Relaxed structures from a DFT study of Ta on C's site in Si2CN4 (Aea2)

They can include metastable forms and reference structures, such as a clean host or a free molecule. Learned potentials proposed many of the starting structures, and made any amorphous part.

A periodic cell (C23N96Si48Ta, atomic moments summing to 0.6 μB), relaxed in r2SCAN with forces of up to 0.11 eV/Å left:
168
Lattice="0 -13.9259 0 0 0 -14.5487 10.9346 -6.963 -7.2743" pbc="T T T"
N 10.665 -19.679 -21.572
N 10.25 -17.037 -21.089
N 8.741 -7.969 -19.786
Si 8.836 -9.773 -19.504
Si 7.621 -18.031 -19.359
Si 10.386 -16.745 -19.416
C 8.29 -6.886 -19.337
N 10.699 -15.124 -19.084
C 10.907 -13.946 -18.985
N 7.902 -5.81 -19.012
N 7.524 -10.482 -18.652
N 10.295 -10.136 -18.679
N 6.131 -17.637 -18.622
N 8.875 -17.119 -18.641
Si 8.715 -16.666 -16.979
Si 7.703 -10.982 -16.999
Si 4.913 -9.754 -16.964
Si 10.442 -9.733 -16.999
N 8.103 -12.623 -16.876
Si 5.983 -4.089 -16.945
C 10.915 -20.818 -16.763
N 8.332 -15.026 -16.782
C 8.216 -13.824 -16.848
N 10.778 -8.088 -16.838
N 5.222 -8.107 -16.706
C 5.437 -6.919 -16.735
N 5.662 -5.734 -16.718
N 7.5 -17.627 -16.217
N 10.228 -17.013 -16.222
N 6.185 -10.675 -16.234
N 3.414 -10.184 -16.227
N 8.929 -10.057 -16.223
N 4.759 -3.144 -16.204
Si 6.037 -11.083 -14.562
Si 7.668 -17.991 -14.543
Si 4.9 -16.717 -14.527
Si 10.387 -16.661 -14.54
Si 0.438 -11.22 -14.547
Si 3.211 -9.892 -14.542
Si 8.758 -9.701 -14.54
Si 2.281 -4.298 -14.549
N 5.772 -12.739 -14.36
N 2.88 -5.875 -14.386
N 0.184 -1.583 -14.388
N 10.77 -15.039 -14.276
C 5.483 -13.909 -14.325
C 10.93 -13.845 -14.303
N 8.386 -8.075 -14.296
C 2.823 -7.08 -14.336
C 8.224 -6.88 -14.319
N 8.066 -5.686 -14.292
N 5.207 -15.08 -14.239
N 2.783 -8.282 -14.23
N 6.152 -17.656 -13.799
N 8.872 -17.014 -13.787
N 2.005 -10.897 -13.814
N 7.536 -10.672 -13.795
N 4.757 -10.198 -13.815
N 10.264 -10.062 -13.778
N 0.732 -4.19 -13.777
N 3.404 -3.227 -13.781
Si 4.912 -9.793 -12.15
Si 8.704 -16.702 -12.096
Si 2.166 -11.166 -12.122
Si 7.701 -11.037 -12.113
Si 10.437 -9.737 -12.092
Si 0.574 -4.258 -12.067
Si 5.993 -4.143 -12.139
Si 3.261 -2.845 -12.112
C 8.23 -13.864 -11.864
N 8.141 -12.657 -11.852
N 5.267 -8.16 -11.897
C 5.435 -6.966 -11.946
N 5.594 -5.772 -11.948
N 2.876 -15.156 -11.827
N 8.327 -15.068 -11.817
C 2.691 -13.967 -11.835
N 2.513 -12.776 -11.755
N 10.891 -8.139 -11.789
N 0.166 -5.804 -11.528
N 7.501 -17.716 -11.373
N 10.223 -17.089 -11.368
N 0.662 -10.742 -11.374
N 6.159 -10.729 -11.4
N 3.4 -10.175 -11.4
N 4.787 -3.182 -11.369
N 8.891 -10.017 -11.347
N 2.077 -3.835 -11.347
Si 7.641 -18.211 -9.718
Si 10.367 -16.838 -9.671
Si 4.97 -16.745 -9.698
Si 6 -11.088 -9.73
Si 0.498 -11.046 -9.689
Si 3.252 -9.772 -9.732
N 7.874 -5.987 -9.694
Si 2.232 -4.131 -9.661
Si 8.821 -9.785 -9.632
C 5.527 -13.927 -9.483
N 5.682 -12.729 -9.474
N 2.914 -8.13 -9.511
N 5.382 -15.124 -9.433
N 0.096 -12.661 -9.366
C 2.751 -6.937 -9.443
N 10.604 -15.204 -9.314
N 2.594 -5.746 -9.313
N 2.019 -10.693 -8.954
N 7.49 -10.666 -8.959
N 10.247 -10.479 -8.963
N 4.759 -10.155 -8.971
N 8.84 -8.129 -8.958
C 8.459 -6.875 -9.03
N 6.148 -17.766 -8.937
N 8.875 -17.292 -8.931
N 0.713 -3.714 -8.94
N 3.446 -3.136 -8.946
Si 8.714 -16.819 -7.285
Si 7.656 -11.166 -7.317
Si 2.182 -11.053 -7.282
Si 10.546 -10.108 -7.306
Si 4.937 -9.783 -7.3
Si 5.972 -4.152 -7.252
Si 0.542 -4.068 -7.263
Si 3.291 -2.756 -7.279
C 8.085 -14.017 -7.157
N 7.947 -12.819 -7.174
N 8.197 -15.216 -7.095
N 5.358 -8.159 -7.065
Ta 9.746 -7.331 -7.141
N 2.924 -15.058 -7.021
C 2.732 -13.869 -7.048
N 2.539 -12.68 -7.016
C 5.436 -6.957 -7.037
N 0.154 -5.688 -6.997
N 5.536 -5.758 -6.937
N 8.96 -10.326 -6.559
N 7.513 -17.805 -6.498
N 0.672 -10.678 -6.531
N 6.168 -10.736 -6.537
N 3.424 -10.108 -6.535
N 2.067 -3.718 -6.536
N 4.801 -3.116 -6.511
Si 0.513 -11.067 -4.862
Si 3.254 -9.756 -4.856
Si 2.233 -4.112 -4.874
Si 4.92 -16.658 -4.833
Si 6.035 -11.018 -4.847
C 2.773 -6.927 -4.651
N 5.267 -15.017 -4.582
C 0.049 -13.9 -4.599
C 5.545 -13.842 -4.583
N 0.153 -12.701 -4.628
N 2.883 -8.128 -4.603
N 2.679 -5.725 -4.648
N 5.839 -12.671 -4.529
N 2.032 -10.72 -4.111
N 4.772 -10.113 -4.101
N 0.701 -3.82 -4.126
N 3.412 -3.122 -4.092
Si 0.599 -4.31 -2.481
Si 2.188 -11.134 -2.441
Si 3.23 -2.825 -2.399
N 0.441 -5.979 -2.338
C 2.697 -13.956 -2.192
N 2.59 -12.758 -2.246
C 0.049 -7.11 -2.213
N 2.821 -15.15 -2.099
N 0.683 -10.805 -1.678
N 2.069 -3.876 -1.67

A periodic cell (C23N96Si48Ta, charge +2, atomic moments summing to 0.7 μB), relaxed in r2SCAN:
168
Lattice="0 -13.9259 0 0 0 -14.5487 10.9346 -6.963 -7.2743" pbc="T T T"
N 10.265 -17.491 -21.082
Si 7.605 -18.137 -19.393
Si 10.4 -16.929 -19.442
N 10.81 -15.284 -19.355
Si 8.754 -9.852 -19.437
N 8.507 -8.186 -19.294
C 8.193 -7.023 -19.23
N 7.887 -5.858 -19.12
N 8.882 -17.21 -18.667
N 10.244 -10.282 -18.668
N 7.499 -10.716 -18.639
Si 8.719 -16.726 -17.015
Si 7.685 -11.059 -16.964
Si 10.412 -9.784 -17.018
Si 4.931 -9.724 -16.973
Si 5.945 -4.078 -16.957
N 8.384 -15.074 -16.866
N 10.843 -8.152 -16.91
C 8.216 -13.88 -16.796
N 8.045 -12.689 -16.676
N 5.18 -8.08 -16.658
C 5.367 -6.886 -16.689
N 5.535 -5.691 -16.654
N 7.459 -17.62 -16.22
N 10.222 -17.087 -16.235
N 6.17 -10.664 -16.22
N 3.431 -10.212 -16.212
N 8.9 -10.069 -16.232
N 4.715 -3.057 -16.228
Si 10.373 -16.687 -14.562
Si 4.809 -16.581 -14.564
Si 8.753 -9.661 -14.559
Si 2.21 -4.312 -14.561
Si 7.596 -17.951 -14.538
Si 0.674 -11.363 -14.542
Si 6.043 -10.993 -14.545
Si 3.275 -9.809 -14.545
N 1.064 -13.08 -14.373
N 10.735 -15.056 -14.334
N 4.676 -14.865 -14.328
Ta 1.876 -14.753 -14.315
C 10.902 -13.862 -14.313
C 5.243 -13.768 -14.335
N 5.698 -12.666 -14.293
N 2.811 -8.202 -14.316
N 8.401 -8.016 -14.342
C 2.862 -7.003 -14.32
C 8.105 -6.845 -14.309
N 2.933 -5.793 -14.266
N 0.295 -1.698 -14.267
N 7.795 -5.678 -14.221
N 6.083 -17.437 -13.801
N 8.861 -17.046 -13.789
N 7.537 -10.636 -13.794
N 4.796 -10.079 -13.789
N 10.25 -10.046 -13.792
N 0.664 -4.21 -13.791
N 3.23 -3.055 -13.848
N 2.11 -10.793 -13.734
N 2.574 -15.017 -12.237
Si 8.725 -16.701 -12.1
Si 7.675 -11.036 -12.121
Si 10.413 -9.757 -12.1
Si 4.956 -9.644 -12.121
Si 0.524 -4.353 -12.062
Si 5.926 -3.979 -12.143
Si 3.162 -2.789 -12.117
Si 2.259 -11.02 -12.035
C 5.393 -6.796 -11.96
C 8.21 -13.87 -11.881
C 2.691 -13.827 -11.859
N 7.986 -12.683 -11.888
N 5.315 -8.002 -11.931
C 0.065 -7.147 -11.888
N 5.455 -5.59 -11.95
N 8.427 -15.058 -11.82
N 10.865 -8.163 -11.763
N 0.27 -5.973 -11.652
N 2.76 -12.663 -11.634
N 7.448 -17.635 -11.382
N 10.221 -17.168 -11.363
N 4.702 -16.914 -11.393
N 6.16 -10.628 -11.381
N 8.896 -10.098 -11.354
N 2.019 -3.789 -11.357
N 0.708 -10.833 -11.342
N 3.438 -10 -11.35
Si 7.604 -18.132 -9.732
Si 10.421 -16.92 -9.672
Si 4.915 -16.656 -9.68
Si 5.974 -11.038 -9.719
Si 8.749 -9.833 -9.659
Si 3.269 -9.691 -9.656
Si 2.205 -4.097 -9.656
Si 0.528 -11.113 -9.648
N 7.855 -5.878 -9.584
C 0.033 -13.924 -9.496
C 5.431 -13.849 -9.479
N 5.516 -12.651 -9.525
C 8.192 -7.032 -9.464
N 5.324 -15.049 -9.39
N 2.875 -8.084 -9.357
C 2.76 -6.886 -9.391
N 2.655 -5.687 -9.363
N 10.88 -15.326 -9.33
N 0.18 -12.736 -9.319
N 8.53 -8.185 -9.298
N 6.111 -17.685 -8.967
N 8.899 -17.284 -8.95
N 10.221 -10.403 -8.951
N 3.389 -3.063 -8.951
N 7.489 -10.779 -8.947
N 2.053 -10.697 -8.948
N 4.791 -10.059 -8.94
N 0.678 -3.761 -8.941
Si 8.773 -16.925 -7.277
Si 7.623 -11.252 -7.293
Si 2.208 -11.034 -7.268
Si 10.414 -10.151 -7.276
Si 4.968 -9.751 -7.257
Si 0.508 -4.089 -7.261
Si 5.941 -4.128 -7.282
Si 3.246 -2.732 -7.262
C 8.254 -14.085 -7.083
N 7.938 -12.915 -7.107
N 8.58 -15.25 -7.017
N 2.891 -15.039 -6.974
C 2.737 -13.843 -7.003
N 2.587 -12.649 -6.969
C 5.461 -6.948 -7.021
N 0.132 -5.706 -6.957
N 5.513 -5.744 -7.047
N 5.412 -8.152 -6.932
N 7.47 -17.766 -6.523
N 6.14 -10.797 -6.525
N 0.674 -10.68 -6.546
N 8.892 -10.336 -6.535
N 3.427 -10.059 -6.532
N 2.032 -3.716 -6.533
N 4.757 -3.123 -6.511
Si 0.527 -11.093 -4.889
Si 3.266 -9.697 -4.865
Si 2.2 -4.1 -4.872
Si 4.91 -16.682 -4.834
Si 5.984 -11.076 -4.833
C 0.074 -13.932 -4.605
C 5.445 -13.876 -4.551
N 0.249 -12.741 -4.648
N 2.882 -8.083 -4.573
C 2.792 -6.883 -4.621
N 2.715 -5.679 -4.6
N 5.282 -15.07 -4.523
N 5.596 -12.683 -4.501
N 6.106 -17.683 -4.09
N 2.034 -10.672 -4.133
N 4.774 -10.075 -4.1
N 0.67 -3.842 -4.12
N 3.354 -3.055 -4.089
N 2.776 -12.799 -2.532
Si 2.243 -11.118 -2.508
Si 0.522 -4.326 -2.481
Si 3.168 -2.841 -2.409
C 2.692 -13.951 -2.27
N 0.275 -5.982 -2.275
C 0.096 -7.173 -2.195
N 2.575 -15.135 -1.844
N 0.73 -10.985 -1.686
N 2.021 -3.903 -1.68

A periodic cell (C11N48Si24Ta, charge -1), relaxed in r2SCAN with forces of up to 0.23 eV/Å left:
84
Lattice="10.9346 0 0 5.4673 -6.963 -7.2743 5.4673 6.963 -7.2743" pbc="T T T"
C 16.352 0.044 -14.342
Ta 10.695 -0.206 -12.948
C 19.606 0.176 -12.322
N 19.834 -1.1 -11.96
N 13.605 -1.134 -11.895
C 13.658 0.086 -11.875
N 18.685 0.988 -11.935
N 13.643 1.288 -11.786
Si 8.693 4.126 -9.752
Si 13.151 -4.16 -9.71
Si 7.674 -4.12 -9.708
Si 10.424 -2.857 -9.736
Si 15.887 -2.841 -9.668
Si 11.434 2.848 -9.729
Si 16.917 2.783 -9.724
Si 14.181 4.127 -9.699
N 10.893 -1.219 -9.574
C 10.945 -0.01 -9.572
N 11.013 1.196 -9.59
N 16.303 -1.236 -9.368
C 16.463 -0.041 -9.43
N 16.618 1.151 -9.406
N 11.635 -3.799 -8.961
N 14.354 -3.184 -8.959
N 8.909 -3.148 -8.96
N 7.479 3.203 -8.96
N 12.94 3.155 -8.959
N 15.658 3.668 -8.97
N 10.207 3.792 -8.962
N 17.086 -3.856 -8.926
Si 11.462 -4.125 -7.281
Si 14.184 -2.839 -7.279
Si 8.784 -2.735 -7.293
Si 13.072 2.791 -7.276
Si 7.664 2.874 -7.287
Si 15.821 4.079 -7.3
Si 10.372 4.19 -7.292
Si 6.028 -4.147 -7.198
N 8.459 -1.093 -7.104
C 13.529 -0.047 -7.065
C 8.314 0.1 -7.085
N 16.136 5.692 -7.133
N 10.806 5.803 -7.052
N 10.942 -5.716 -7.036
N 13.701 -1.238 -7.032
N 13.327 1.141 -7.044
N 8.197 1.297 -7.007
N 12.99 -3.847 -6.553
N 15.72 -3.081 -6.561
N 5.815 -5.625 -6.494
N 7.561 -3.637 -6.527
N 10.298 -3.085 -6.536
N 6.134 3.106 -6.543
N 11.565 3.203 -6.53
N 14.319 3.671 -6.518
N 8.846 3.9 -6.536
Si 13.106 -4.307 -4.882
Si 7.687 -4.06 -4.877
Si 4.884 -2.841 -4.869
Si 6.027 2.748 -4.87
Si 14.242 4.194 -4.869
Si 10.434 -2.768 -4.842
Si 11.447 2.898 -4.84
Si 8.694 4.211 -4.849
N 10.821 -1.136 -4.565
C 5.448 -0.048 -4.587
C 10.96 0.064 -4.578
N 5.808 1.102 -4.593
N 5.087 -1.195 -4.517
N 11.102 1.264 -4.535
N 11.61 -3.798 -4.119
N 6.178 -3.704 -4.105
N 3.41 -3.326 -4.117
N 8.895 -3.093 -4.115
N 7.522 3.186 -4.111
N 12.948 3.314 -4.089
N 4.788 3.659 -4.106
N 10.218 3.871 -4.101
N 2.861 -1.191 -2.3
C 2.755 0.011 -2.313
N 2.675 1.217 -2.302
C 8.197 -0.022 -2.176
N 8.062 1.178 -2.188
N 8.313 -1.22 -2.118

A periodic cell (C11N48Si24Ta, charge -1), relaxed in r2SCAN with forces of up to 0.38 eV/Å left:
84
Lattice="10.9346 0 0 5.4673 -6.963 -7.2743 5.4673 6.963 -7.2743" pbc="T T T"
C 16.402 -0.018 -14.359
Ta 12.224 0.155 -14.36
C 13.316 0.011 -12.413
N 13.759 -1.115 -11.897
C 19.063 -0.08 -11.857
N 18.928 1.117 -11.886
N 19.17 -1.282 -11.756
N 13.564 1.183 -11.841
Si 13.146 -4.144 -9.707
Si 10.391 -2.857 -9.704
Si 15.818 -2.769 -9.715
Si 11.486 2.784 -9.724
Si 16.927 2.81 -9.707
Si 8.754 4.066 -9.723
Si 14.201 4.133 -9.711
Si 7.584 -4.18 -9.633
C 10.919 -0.036 -9.475
N 11.151 1.147 -9.453
N 10.66 -1.215 -9.423
N 16.148 -1.158 -9.377
C 16.422 0.01 -9.44
N 16.736 1.171 -9.415
N 11.624 -3.796 -8.951
N 17.041 -3.706 -8.931
N 8.894 -3.303 -8.945
N 14.33 -3.162 -8.935
N 7.487 3.249 -8.938
N 12.962 3.207 -8.94
N 10.239 3.713 -8.95
N 15.679 3.697 -8.95
Si 11.473 -4.16 -7.279
Si 8.736 -2.838 -7.283
Si 14.149 -2.756 -7.274
Si 7.675 2.809 -7.27
Si 13.157 2.86 -7.269
Si 10.394 4.107 -7.276
Si 15.944 4.119 -7.28
Si 5.907 -4.019 -7.222
N 5.771 5.596 -7.183
N 8.415 -1.194 -7.123
N 13.572 -1.175 -7.061
C 8.286 0.004 -7.15
C 13.579 0.033 -7.063
N 8.179 1.202 -7.133
N 10.758 5.754 -7.128
N 11.093 -5.787 -7.016
N 13.566 1.238 -6.995
N 5.427 -5.58 -6.853
N 12.99 -3.81 -6.529
N 7.482 -3.715 -6.535
N 10.249 -3.2 -6.531
N 15.692 -2.923 -6.524
N 6.131 2.997 -6.523
N 11.637 3.189 -6.499
N 8.883 3.784 -6.534
N 14.379 3.829 -6.518
Si 7.672 -4.207 -4.864
Si 13.124 -4.207 -4.866
Si 10.388 -2.844 -4.852
Si 8.677 4.277 -4.861
Si 4.924 -2.792 -4.823
Si 6.023 2.785 -4.83
Si 11.425 2.812 -4.827
Si 14.188 4.091 -4.825
N 10.811 -1.216 -4.606
C 10.896 -0.013 -4.627
N 10.989 1.191 -4.587
N 5.216 -1.186 -4.386
C 5.444 -0.004 -4.45
N 5.652 1.182 -4.42
N 6.148 -3.768 -4.11
N 11.617 -3.812 -4.112
N 3.413 -3.254 -4.109
N 8.866 -3.152 -4.119
N 12.991 3.033 -4.068
N 7.53 3.18 -4.101
N 4.782 3.76 -4.105
N 10.233 3.834 -4.115
N 3.031 -1.17 -2.35
C 8.237 0.002 -2.175
N 8.049 1.193 -2.154
N 8.418 -1.19 -2.147
C 2.673 -0.056 -2.139
N 2.234 1.054 -1.757

A periodic cell (C11N48Si24Ta, charge -3), relaxed in r2SCAN with forces of up to 0.20 eV/Å left:
84
Lattice="10.9346 0 0 5.4673 -6.963 -7.2743 5.4673 6.963 -7.2743" pbc="T T T"
C 16.391 -0.004 -14.317
Ta 10.892 -0.078 -13.063
C 19.859 0.282 -12.161
N 9.087 -1.058 -12.075
C 12.953 -0.012 -12.119
N 13.465 -1.215 -11.897
N 13.62 1.114 -11.86
N 18.79 0.974 -11.844
Si 13.188 -4.233 -9.697
Si 7.693 -4.067 -9.728
Si 10.475 -2.891 -9.716
Si 15.856 -2.798 -9.712
Si 11.46 2.777 -9.713
Si 16.974 2.771 -9.711
Si 14.219 4.039 -9.7
Si 8.741 4.148 -9.727
N 10.888 -1.26 -9.455
C 10.969 -0.056 -9.473
N 16.056 -1.157 -9.393
C 16.419 -0.01 -9.436
N 16.787 1.132 -9.37
N 11.038 1.15 -9.43
N 17.142 -3.671 -8.961
N 15.693 3.607 -8.954
N 10.251 3.77 -8.953
N 11.674 -3.851 -8.937
N 14.385 -3.26 -8.933
N 8.957 -3.184 -8.943
N 12.968 3.109 -8.942
N 7.519 3.23 -8.943
Si 11.501 -4.172 -7.254
Si 6.027 -4.079 -7.267
Si 14.203 -2.866 -7.264
Si 8.794 -2.801 -7.267
Si 7.714 2.831 -7.278
Si 13.135 2.78 -7.255
Si 15.933 4.039 -7.28
Si 10.398 4.143 -7.272
N 13.637 -1.271 -7.077
N 8.457 -1.155 -7.07
C 13.561 -0.068 -7.066
C 8.373 0.046 -7.12
N 8.317 1.249 -7.117
N 5.559 5.543 -7.071
N 10.994 -5.764 -7.019
N 13.456 1.132 -6.994
N 10.853 5.756 -7.047
N 5.646 -5.614 -6.928
N 13.028 -3.885 -6.517
N 7.557 -3.69 -6.521
N 10.319 -3.141 -6.519
N 15.75 -3.012 -6.539
N 6.169 2.927 -6.535
N 11.613 3.163 -6.523
N 14.383 3.689 -6.529
N 8.884 3.843 -6.523
Si 7.71 -4.265 -4.876
Si 14.32 4.239 -4.888
Si 13.161 -4.336 -4.833
Si 4.936 -2.875 -4.837
Si 10.429 -2.825 -4.823
Si 6.072 2.702 -4.84
Si 11.476 2.898 -4.827
Si 8.637 4.278 -4.838
N 10.773 -1.16 -4.565
C 10.98 0.034 -4.574
C 5.504 -0.096 -4.485
N 5.766 1.076 -4.487
N 11.192 1.227 -4.535
N 5.242 -1.268 -4.399
N 6.171 -3.829 -4.106
N 11.65 -3.808 -4.104
N 3.429 -3.277 -4.103
N 8.9 -3.2 -4.113
N 7.585 3.06 -4.096
N 12.998 3.35 -4.112
N 4.83 3.631 -4.086
N 10.224 3.846 -4.117
N 2.955 -1.153 -2.273
C 2.758 0.039 -2.299
N 2.588 1.236 -2.316
N 8.38 -1.291 -2.128
C 8.233 -0.096 -2.148
N 8.063 1.099 -2.119

A periodic cell (C11N48Si24Ta, charge +2, net moment 1 μB), relaxed in HSE06 with forces of up to 0.13 eV/Å left:
84
Lattice="10.9346 0 0 5.4673 -6.963 -7.2743 5.4673 6.963 -7.2743" pbc="T T T"
C 16.213 0.139 -14.328
N 13.516 -1.049 -12.261
N 19.404 -1.095 -12.025
C 19.189 0.085 -11.979
C 13.586 0.137 -11.866
N 18.985 1.266 -11.895
N 13.603 1.292 -11.64
Si 7.649 -4.102 -9.794
Si 16.893 2.755 -9.753
Si 13.123 -4.132 -9.69
Si 10.376 -2.804 -9.729
Si 15.874 -2.841 -9.68
Si 11.387 2.847 -9.672
Si 8.637 4.159 -9.69
N 16.6 1.103 -9.595
Si 14.172 4.18 -9.642
N 10.676 -1.151 -9.517
C 16.483 -0.081 -9.489
C 10.82 0.042 -9.476
N 10.96 1.234 -9.399
N 16.376 -1.271 -9.346
N 17.073 -3.927 -8.975
N 11.611 -3.732 -8.952
N 8.873 -3.241 -8.952
N 14.35 -3.158 -8.959
N 7.46 3.133 -8.955
N 12.907 3.211 -8.951
N 15.651 3.628 -8.951
N 10.175 3.897 -8.964
Si 6.093 -4.305 -7.276
Si 11.472 -4.041 -7.272
Si 8.724 -2.815 -7.284
Si 14.247 -2.808 -7.281
Si 7.637 2.701 -7.288
Si 13.034 2.818 -7.282
Si 15.855 3.882 -7.278
Si 10.278 4.29 -7.298
N 6.497 -6.039 -7.115
N 8.306 -1.195 -7.089
C 8.302 -0.002 -7.067
N 10.207 6 -7.057
Ta 7.331 6.207 -7.06
N 11.173 -5.719 -7.003
N 14.047 -1.133 -7.019
C 13.659 0.009 -7.036
N 8.321 1.202 -6.999
N 13.272 1.153 -7.014
N 5.757 5.369 -7.022
N 11.531 3.372 -6.551
N 8.687 3.939 -6.582
N 7.539 -3.775 -6.468
N 12.966 -3.678 -6.525
N 15.711 -3.422 -6.528
N 10.233 -3.12 -6.515
N 6.088 2.839 -6.527
N 14.317 3.726 -6.545
Si 13.111 -4.076 -4.861
Si 4.925 -2.861 -4.885
Si 11.378 2.961 -4.886
Si 8.618 4.205 -4.852
Si 14.187 4.207 -4.9
Si 7.674 -4.014 -4.772
Si 10.397 -2.697 -4.843
N 5.364 -1.234 -4.799
Si 5.947 2.707 -4.805
C 10.902 0.133 -4.664
N 10.804 -1.065 -4.638
C 5.51 -0.062 -4.601
N 11.01 1.33 -4.64
N 5.659 1.107 -4.353
N 6.124 -3.791 -4.076
N 11.594 -3.715 -4.114
N 3.379 -3.073 -4.096
N 8.872 -3.026 -4.072
N 7.454 3.225 -4.092
N 12.889 3.346 -4.137
N 4.732 3.744 -4.123
N 10.151 3.928 -4.123
N 2.655 1.163 -2.593
C 2.647 0.023 -2.308
N 8.039 1.206 -2.178
C 8.241 0.025 -2.111
N 8.448 -1.154 -1.989
N 2.598 -1.154 -1.86

A periodic cell (C11N48Si24Ta, charge +1), relaxed in HSE06 with forces of up to 0.27 eV/Å left:
84
Lattice="10.9346 0 0 5.4673 -6.963 -7.2743 5.4673 6.963 -7.2743" pbc="T T T"
C 16.37 0.025 -14.309
N 19.715 -0.963 -12.49
C 19.259 0.126 -12.069
N 13.827 -1.142 -11.873
C 13.702 0.05 -11.827
N 18.874 1.202 -11.792
N 13.593 1.245 -11.716
Si 7.68 -4.09 -9.72
Si 13.099 -4.105 -9.699
Si 15.865 -2.862 -9.677
Si 10.391 -2.772 -9.686
Si 16.98 2.727 -9.725
Si 11.446 2.876 -9.689
Si 8.698 4.188 -9.672
N 16.802 1.064 -9.572
Si 14.268 4.144 -9.631
N 10.689 -1.121 -9.483
C 16.454 -0.078 -9.492
C 10.926 0.057 -9.458
N 16.125 -1.224 -9.376
N 11.152 1.233 -9.395
N 17.102 -3.804 -8.943
N 11.616 -3.729 -8.921
N 14.366 -3.283 -8.916
N 8.893 -3.166 -8.925
N 7.516 3.166 -8.93
N 12.941 3.326 -8.933
N 15.697 3.526 -8.938
N 10.221 3.827 -8.937
Si 5.908 -4.227 -7.264
Si 14.194 -2.816 -7.262
Si 7.747 2.71 -7.272
Si 13.123 2.816 -7.296
Si 16.009 3.851 -7.278
Si 10.384 4.17 -7.262
Si 11.429 -4.112 -7.246
Si 8.665 -2.866 -7.243
N 13.486 1.181 -7.155
N 16.087 -5.742 -7.107
N 13.715 -1.205 -7.079
C 8.274 -0.065 -7.055
C 13.607 -0.013 -7.135
N 8.342 1.132 -7.126
N 5.689 5.416 -7.104
Ta 15.259 6.569 -7.101
N 11.09 -5.753 -7.038
N 10.758 5.799 -6.981
N 8.219 -1.26 -6.938
N 14.417 3.7 -6.554
N 7.472 -3.896 -6.512
N 12.968 -3.791 -6.507
N 10.203 -3.164 -6.487
N 15.716 -3.101 -6.517
N 6.194 2.815 -6.498
N 11.637 3.227 -6.524
N 8.877 3.779 -6.51
Si 14.284 4.19 -4.921
Si 7.659 -4.128 -4.81
Si 13.095 -4.052 -4.828
Si 4.925 -2.788 -4.843
Si 10.373 -2.728 -4.829
Si 6.013 2.746 -4.791
Si 11.495 2.906 -4.844
Si 8.723 4.186 -4.848
N 10.768 -1.098 -4.604
C 11.023 0.077 -4.607
N 11.287 1.247 -4.556
N 5.285 -1.17 -4.522
C 5.455 0.009 -4.439
N 5.63 1.188 -4.277
N 6.131 -3.768 -4.092
N 11.591 -3.728 -4.092
N 3.409 -3.165 -4.081
N 8.839 -3.033 -4.062
N 7.515 3.209 -4.083
N 12.982 3.437 -4.093
N 4.807 3.817 -4.105
N 10.23 3.794 -4.09
N 2.629 1.237 -2.372
C 2.729 0.044 -2.282
N 7.909 1.118 -2.29
N 2.841 -1.147 -2.175
C 8.326 0.038 -2.085
N 8.825 -1.06 -1.719

A periodic cell (C11N48Si24Ta, net moment 1 μB), relaxed in HSE06:
84
Lattice="10.9346 0 0 5.4673 -6.963 -7.2743 5.4673 6.963 -7.2743" pbc="T T T"
C 16.362 0.026 -14.301
N 19.668 -0.978 -12.518
C 19.236 0.111 -12.085
N 13.825 -1.153 -11.853
C 13.688 0.039 -11.835
N 18.876 1.193 -11.791
N 13.572 1.236 -11.75
Si 13.12 -4.23 -9.694
Si 7.683 -4.078 -9.713
Si 15.852 -2.874 -9.675
Si 10.417 -2.786 -9.687
Si 16.965 2.728 -9.725
Si 11.443 2.877 -9.696
Si 8.695 4.187 -9.678
N 16.806 1.055 -9.591
Si 14.252 4.188 -9.629
N 10.719 -1.133 -9.465
C 16.448 -0.084 -9.504
C 10.929 0.05 -9.465
N 16.11 -1.227 -9.385
N 11.125 1.232 -9.424
N 11.624 -3.763 -8.929
N 17.11 -3.787 -8.94
N 14.361 -3.305 -8.925
N 8.906 -3.158 -8.929
N 7.51 3.17 -8.939
N 12.935 3.308 -8.942
N 15.677 3.511 -8.949
N 10.214 3.825 -8.938
Si 5.92 -4.203 -7.253
Si 11.436 -4.119 -7.254
Si 14.191 -2.836 -7.28
Si 7.733 2.736 -7.273
Si 13.116 2.804 -7.304
Si 15.986 3.882 -7.296
Si 10.38 4.17 -7.261
Si 8.684 -2.85 -7.248
C 13.566 -0.038 -7.157
N 13.422 1.152 -7.18
N 13.687 -1.229 -7.101
C 8.286 -0.042 -7.069
N 8.331 1.156 -7.135
N 5.637 5.437 -7.115
Ta 15.228 6.655 -7.137
N 11.06 -5.749 -7.001
N 16.156 -5.706 -7.022
N 8.255 -1.237 -6.961
N 10.754 5.799 -6.99
N 7.486 -3.856 -6.511
N 12.976 -3.815 -6.51
N 10.221 -3.15 -6.494
N 15.718 -3.066 -6.523
N 6.187 2.844 -6.51
N 11.63 3.224 -6.523
N 14.414 3.639 -6.538
N 8.872 3.792 -6.507
Si 14.28 4.181 -4.931
Si 7.662 -4.121 -4.814
Si 13.099 -4.066 -4.831
Si 4.926 -2.78 -4.845
Si 10.373 -2.734 -4.826
Si 6.006 2.757 -4.806
Si 11.493 2.904 -4.843
Si 8.705 4.168 -4.834
N 10.77 -1.102 -4.599
C 11.024 0.072 -4.603
N 11.3 1.241 -4.563
N 5.285 -1.172 -4.49
C 5.421 0.016 -4.453
N 5.539 1.205 -4.347
N 6.13 -3.767 -4.098
N 11.594 -3.735 -4.096
N 3.408 -3.164 -4.085
N 8.844 -3.046 -4.069
N 7.509 3.177 -4.081
N 12.977 3.435 -4.087
N 4.809 3.835 -4.108
N 10.226 3.789 -4.091
N 7.88 1.035 -2.364
N 2.627 1.242 -2.36
C 2.728 0.049 -2.281
N 2.843 -1.144 -2.187
N 8.824 -1.117 -1.667
C 8.458 0.133 -1.736
